Computed values

## PtPdMg2 [C2/m]
GGA-PBE results
E_f: -0.55 eV atom⁻¹

## orthorhombic CsRbGeBrI5 [Imm2]
PET-OMAD-S (machine-learned potential) results
atomic volume: 38.4 Å3/atom

## trigonal Ba2SrNb3O9 [P-3m1]
MACE-MPA-0 (machine-learned potential) results
Hill shear modulus: 72.03 GPa
polycrystalline Young's modulus (Hill): 187.9 GPa
elastic stiffness coefficient c11: 252.0 GPa
elastic stiffness coefficient c12: 106.3 GPa
elastic stiffness coefficient c13: 122.4 GPa
elastic stiffness coefficient c33: 234.7 GPa

## monoclinic WMo3O12 [Pm], +0.75% biaxial strain parallel to (001)
rev-vdW-DF2 results
length of lattice vector a: 3.898 Å
b-axis length: 3.749 Å
c-axis lattice parameter: 14.00 Å
ρ_calc: 5.385 g cm⁻³
average nearest-neighbor distance ⟨d_NN⟩: 1.780 Å
min. W–1NN distance: 1.711 Å

## rutile titanium dioxide [P42/mnm]
GGA-PBEsol results
Hill shear modulus: 110.2 GPa
polycrystalline Young's modulus (Hill): 284.5 GPa
elastic stiffness coefficient c11: 275.3 GPa
elastic stiffness coefficient c12: 197.8 GPa
elastic stiffness coefficient c13: 160.9 GPa
experiment: shear modulus 108.1 GPa (rutile), Young's modulus 283 GPa (rutile, ceramic), C11 268 GPa (single crystal, 300 K), C12 176 GPa (rutile, single crystal, 293 K), C13 149.57 GPa (rutile, single crystal, 298 K)

## monoclinic Pb2MnS3 [C2/m], under biaxial strain of +1.6% in the (100) plane, other dimensions fixed
GGA-PBEsol results
highest spin moment of any atom: 4.211 μB
E(ε) − E(0): 5.174 meV per atom
half-trace of the in-plane stress tensor (compression negative): 2.269 GPa

## ScInO3 [R3c]
HSE results
theoretical bandgap energy: 4.42 eV

## monoclinic niobium tetrabromide [C2/m], +1.5% biaxial strain parallel to (100)
r²SCAN+rVV10 results
theoretical lowest direct band-gap energy E_dir: 1.049 eV

## cubic CuZnO2 [F-43m]
GGA-PBE results
theoretical bandgap energy: 0.00 eV

## trigonal CsTlBr2 [P-3m1]
GGA-PBE results
bulk elastic modulus: 13 GPa

## Bi4SeTe5, 2D sheet, uniaxial strain of +2% parallel to the shortest primitive vector
HSE06@PBE results
remark: doubtful
electron affinity: 4.64 eV

## trigonal Na2CuClBr2 [P3m1]
GGA-PBE results
atomic volume: 23.4 Å3/atom

## L11 NiCu, +1.5% [0001] uniaxial strain
GGA-PBEsol results
atomic volume: 10.9 Å3/atom

## monoclinic Li3Co3OF7 [Cm]
PBE+U results
atomic volume: 11.2 Å3/atom

## CoNi3 [R-3m], -0.5% uniaxial strain along [0001]
MEAM (force field) results
atomic volume: 10.9 Å3/atom

## triclinic CdZnO2 [P1], Cm-type order, 58% pairs of dissimilar atoms
GGA-PBEsol results
atomic volume: 13.9 Å3/atom

## rhombohedral InAlS3 [R-3]
PET-OMAD-S (machine-learned potential) results
Hill shear modulus: 35.93 GPa
polycrystalline Young's modulus (Hill): 94.82 GPa
elastic stiffness coefficient c11: 149.2 GPa
elastic stiffness coefficient c12: 68.28 GPa
elastic stiffness coefficient c13: 54.24 GPa
elastic stiffness coefficient c33: 138.6 GPa

## monoclinic PtPdSi2 [P21/m], under biaxial strain of -3% in the (010) plane, other dimensions fixed
rev-vdW-DF2 results
DOS within ~0.2 eV of E_F: 0.204 states/eV per atom

## W3NbSe3Te5 [Pm]
PBE+D3(BJ) results
atomic volume: 23.0 Å3/atom

## cubic V6SnGe [Pm-3]
SevenNet-0 (machine-learned potential) results
E_f: -0.20 eV atom⁻¹

## aluminum chloride, 2D sheet, +2% in-plane biaxial strain
PBE0@PBE results
theoretical lowest direct band-gap energy E_dir: 7.863 eV

## HfTiGeSi3 [C2], -1% uniaxial strain along [100]
GGA-PBEsol results
theoretical bandgap energy: 0.00 eV

## tetragonal TaNb2BiO10 [P-4]
PET-OMat-S+D3(BJ) (machine-learned potential) results
elastic stiffness coefficient c44: 26.07 GPa

## TiSi5N8 [R-3m]
GFN1-xTB (tight binding) results
remark: doubtful
electron band mass: 4.19 m_e

## trigonal HgGeN2 [P3m1], constrained to the CdGeN2 lattice
GGA-PBEsol results
DOS within ~0.2 eV of E_F: 0.144 states/eV per atom

## GeSiO4 [Cmmm]
DFT-LDA results
average ε_∞: 3.903
n_avg (long-wavelength limit, mean over directions): 1.976

## trigonal CdHgS2 [P3m1], -2% [11-20] uniaxial strain
Stillinger-Weber (force field) results
atomic volume: 24.8 Å3/atom

## rhombohedral SrSc2ZrO6 [R32]
GGA-PBEsol results
theoretical bandgap energy: 3.13 eV

## W4Se5Te3 [P3m1]
DFT-LDA results
remark: doubtful: it includes the strain energy of another functional's geometry
E_f: -0.38 eV atom⁻¹

## trigonal Sn3SSe2 [P-3m1]
GGA-PBE results
E_f: -0.42 eV atom⁻¹

## TaNbC2 [P4/mmm]
rVV10 results
DOS within ~0.4 eV of E_F: 0.344 states/eV per atom

## LiFeP2O7 [P21], +3% biaxial strain in the (001) plane
PBE+U results
net magnetic moment μ: 0.45 μB per atom